First-principles data

- PtPdSe₄ (space group P1̄): rVV10 electronic density of states near the Fermi level (within about 0.4 eV) 0.371 states/eV per atom
- CsYCdSe₃ (space group Cmcm): HSE06 hybrid DFT calculated bandgap 3.10 eV; vs experiment: optical gap 2.54 eV (for light along the 11.1 Å axis, at an unstated temperature, by optical absorption, on a single crystal)